Comparing methods with experiment: lattice constant a

CsDyS2 (P63/mmc): calculated: PBEsol 4.034 Å | experiment: 4.059 Å
CdI2-type VI2 (P-3m1): calculated: r2SCAN+D3(BJ) 4.084 Å; HSE06+D3 4.101 Å | experiment: 4.058 Å (CdI2 type); 4.06 Å (CdI2 type, 298 K)
NbN (Fm-3m): calculated: PBE0 4.38 Å; PBE 4.419 Å; r2SCAN 4.411 Å | experiment: 4.39 Å (δ, cubic)
GdB6 (Pm-3m): calculated: PBEsol 4.088 Å; PBE0 4.092 Å; r2SCAN 4.101 Å | experiment: 4.11 Å (powder, X-ray Rietveld refinement); 4.107 Å (cubic)
Heusler Ni2NbAl: calculated: HSE06 5.938 Å; PBEsol 5.925 Å; LDA 5.874 Å | experiment: 5.97 Å; 5.969 Å (experimental value quoted from Waki et al.); 5.974 Å (Cu2MnAl type); 5.976 Å (experimental value quoted from da Rocha et al.)
K6MgO4 (P63mc): calculated: r2SCAN 8.453 Å | experiment: 8.47 Å (hexagonal, single crystal)
La2Pd2Pb (P4/mbm): calculated: PBEsol 7.955 Å; r2SCAN 8.038 Å | experiment: 7.951 Å (diffraction)
GdRh3C (Pm-3m): calculated: PBEsol 4.135 Å | experiment: 4.142 Å (cubic perovskite, 300 K, powder XRD)
LaNiAs (P63/mmc): calculated: PBE 4.186 Å | experiment: 4.162 Å (X-ray diffraction)
scheelite-type CaZnF4: calculated: PBE 5.351 Å; r2SCAN 5.257 Å | experiment: 5.279 Å (scheelite); 5.323 Å (scheelite type)
CaCo3Ti4O12 (Im-3): calculated: PBE+U 7.498 Å | experiment: 7.44 Å (synchrotron X-ray powder diffraction)
TiCr2 (Fd-3m): calculated: PBEsol 6.774 Å; r2SCAN 6.809 Å | experiment: 6.939 Å (polycrystal, Powder X-ray diffraction with Si standard); 6.91 Å (C15)